Computed values

| Crystal | Symmetry | System | Theory | Result | measured |
|---|---|---|---|---|---|
| InGa₃Al₂Sb₆ | P3m1, no. 156 | - | GGA-PBE | incompressibility 44 GPa | - |
| Bi₂Te₃ | - | freestanding sheet | r²SCAN | EA 4.24 eV | - |
| YP | Fm3̄m, no. 225 | - | GGA-PBEsol | V/N 22.0 A^3/atom | volume = 22.57 Å³/atom (diffraction) |
| Pb₄SSe₂Te | Pmm2, no. 25 | -4.5% biaxial strain in the (001) plane | GFN1-xTB (tight binding) | strain energy per atom 8.557 meV per atom; mean in-plane normal stress in the tension-positive convention -1.737 GPa | - |